HfV<sub>3</sub>N<sub>4</sub> in Pmm2 (on the lattice of HfNb3N4) was studied in r2SCAN (remark: doubtful), where its mean nearest-neighbour (NN) spacing equals 2.196 Å and its V-site bond length averaged over the 6 nearest neighbours equals 2.211 Å.
Measurements on Ba2In2O5 (Ima2) find an optical gap of 2.94 eV (at an unstated temperature, by diffuse reflectance spectroscopy, on a polycrystal). Ba2In2O5 in Ima2 (-1.2% uniaxial strain along [100]) was studied in B3LYP, where its calculated direct band gap equals 2.588 eV.
Ga<sub>2</sub>Al<sub>3</sub>As<sub>5</sub> in Cm (-2.4% uniaxial strain along [100], other dimensions held) was studied in HSE06 (remark: without LO-TO splitting), where its highest optical phonon frequency at Γ equals 385 cm^-1.
Within r2SCAN+rVV10, LaPdMnGe<sub>2</sub> in I-4m2 (+2% biaxial strain in the (110) plane) is found to have a mean density of states in a window of roughly ±0.2 eV centred on E<sub>F</sub> of 0.311 states/eV per atom, a spin polarisation near the Fermi level of 11.40 %, a largest on-site spin moment of 4.011 Bohr magnetons, a strain energy of 8.098 meV per atom and a ⟨σ<sub>∥</sub>⟩ (tension positive) of 3.310 GPa.
Within HSE06, CaZnPH in R-3m is found to have a calculated direct band gap of 3.015 eV.
ScZnGa<sub>5</sub> in P4/mmm (on the lattice of YZnGa5) was studied in PBEsol, where its phonon-limited basal-plane resistivity at 300 K equals 26.51 μΩ-cm, its phonon-limited electrical resistivity ρ<sub>c</sub> at 300 K equals 26.52 μΩ-cm, its λ<sub>ep</sub> equals 0.878 and its electron mean free path λ (300 K) equals 4.825 nm.
Within r2SCAN, Mg<sub>2</sub>Cd<sub>5</sub>S<sub>7</sub> in R3m (remark: without LO-TO splitting) is found to have a highest optical phonon frequency at Γ of 391 cm^-1.
Within HSE06, AlBP<sub>2</sub> in R3m (-1% uniaxial strain along [0001]) is found to have a calculated bandgap energy of 1.42 eV.
LaAg<sub>2</sub>Al<sub>2</sub> in I4/mmm (at 3 GPa) was studied in OFR2, where its mean density of states in a window of roughly ±0.2 eV centred on E<sub>F</sub> equals 0.608 states/eV per atom.
Sr2AlNbO6 in Fm-3m (+1% biaxial strain in the (111) plane) was studied in r2SCAN, where its average volume per atom equals 12.0 Å³/atom.
Within PBEsol, Fe6PbSi in P4/mmm is found to have a speed of sound (shear waves, polycrystal) of 2.549 km s⁻¹ and a Debye temperature Θ<sub>D</sub> from the average sound velocity of 371.2 K.
InGaPAs in R3m (-4.5% biaxial strain in the (0001) plane) was studied in MS-B86bl, where its average volume per atom equals 23.1 Å³/atom.
Cd2 Mg1 S1 Se1 Te1 in Cm, No. 8 was studied in RS-DDH, where its calculated bandgap energy equals 2.17 eV.
Co<sub>4</sub>SnSi<sub>7</sub> in P-43m was studied in LDA, where its polycrystalline P-wave velocity equals 6.872 km s⁻¹, its speed of sound (shear waves, polycrystal) equals 3.341 km s⁻¹ and its Debye temperature Θ<sub>D</sub> from the average sound velocity equals 474.2 K.
Within SG4, Mg<sub>2</sub>Sc<sub>2</sub>Ag<sub>3</sub>Zn in P-4m2 is found to have a mean density of states in a window of roughly ±0.2 eV centred on E<sub>F</sub> of 0.621 states/eV per atom.
In<sub>7</sub>P<sub>6</sub>As in R3m was studied in HSE06, where its calculated direct band gap equals 1.068 eV.